PBEsol gives Li2CdSnS4 in Pmn21 a volume per atom of 22.3 Å³ per atom. Experimentally, it has a volume of 22.48 Å³/atom (296 K, diffraction). PBE predicts that PbNbO$_{3}$ in #221 (remark: doubtful: it includes the strain energy of another functional's geometry) has a ΔH$_{f}$ of -1.98 eV per atom. PBE+D2 predicts that ordered CuGa$_{0.5}$Al$_{0.5}$O$_{2}$ in #10 (remark: doubtful) has an orientationally averaged effective hole mass (harmonic average) of 1.093 mₑ. LDA gives a sheet of CdPbO2 a lowest zone-centre optic mode frequency (negative when imaginary) of 107.0 cm^-1. PBE gives a sheet of SnO an a of 3.849 Å, an average nearest-neighbor distance ⟨d$_{NN}$⟩ of 2.257 Å, a geometric thickness (center to center of the outermost atoms) of 2.359 Å, a shortest O nearest-neighbour distance of 2.257 Å and a longest O bond length in the first coordination shell of 2.257 Å. r2SCAN predicts that Li$_{2}$Ni$_{3}$TaO$_{8}$ in #166 has a largest on-site spin moment of 0.990 Bohr magnetons. PBE gives ordered ZrIn$_{1.5}$Al$_{1.5}$ in #115 (+3% uniaxial strain along [001]) a mean ε$_{trans}$ of -1.125 %. HSE06@PBE gives 4H-ZnS (+4.5% shear strain between [11-20] and [1-100]) a computed electronic band gap of 3.33 eV. Experimentally, unstrained ZnS (4H, P63mc) has a band gap of 3.85 eV. HSE06@PBE gives CaCd$_{2}$P$_{2}$ in #164 (at 6 GPa) a computed electronic band gap of 1.96 eV. Experiment gives CaCd2P2 (P-3m1) at ambient pressure a band gap of 1.58 eV (powder, photoluminescence). SevenNet-0+D3(BJ) (machine-learned potential) gives In8TeS3Se4 in P3m1 a ΔH$_{f}$ of -0.49 eV per atom. PET-MAD-S 1.6 (machine-learned potential) gives Ge2ZrNbO6 in Pmm2 (at 3 GPa) a volume per atom of 13.3 Å³ per atom. PBE+U predicts that KZnVF$_{7}$ in #63 has a largest on-site spin moment of 1.010 Bohr magnetons. PBEsol gives Ge$_{4}$C in #119 (remark: without LO-TO splitting) a highest optical phonon frequency at Γ of 538 cm^-1. LDA predicts that Zr3N4 in Fd-3m has an orientationally averaged effective hole mass (harmonic average) of 0.632 mₑ. HSE06 predicts that half-Heusler LaPtBi has a computed electronic band gap of 0.00 eV. PBE+U gives CoNbO$_{2}$F$_{2}$ in #15 a volume per atom of 13.1 Å³ per atom. revPBE predicts that RhCuAl$_{2}$ in #225 (+3.38% shear strain between [001] and [110]) has an electronic density of states near the Fermi level (within about 0.2 eV) of 0.360 states/eV per atom and a mean Fermi speed of 8.340 10⁵ m/s. LDA predicts that ordered Ge$_{0.9375}$Si$_{0.0625}$ in #156 (+1.2% biaxial strain in the (0001) plane) has a computed electronic band gap of 0.00 eV. mBJ predicts that Cu$_{2}$H$_{2}$OS in #6 (+1.6% biaxial strain in the (001) plane) has a computed electronic band gap of 0.82 eV. PBE predicts that a two-dimensional crystal of MnBi$_{2}$Te$_{4}$ (+1.5% biaxial strain in its plane) has a largest on-site spin moment of 4.082 Bohr magnetons. PBEsol predicts that ordered HgSe$_{0.75}$Te$_{0.25}$ in #156 has a ΔH$_{f}$ of -0.17 eV per atom. optB88-vdW gives tetragonal BiOBr in #129 (+1.5% uniaxial strain along [100], other dimensions held) a lowest zone-centre optic mode frequency (negative when imaginary) of 46.46 cm^-1. PBE predicts that linnaeite (Co$_{3}$S$_{4}$) (+1.5% biaxial strain in the (001) plane) has a volume per atom of 14.6 Å³ per atom. As measured, unstrained Co3S4 (Fd-3m) has a volume of 14.91 Å³/atom (diffraction). PBE predicts that NiAgIn in #156 (remark: doubtful: it includes the strain energy of another functional's geometry) has a ΔH$_{f}$ of 0.06 eV per atom.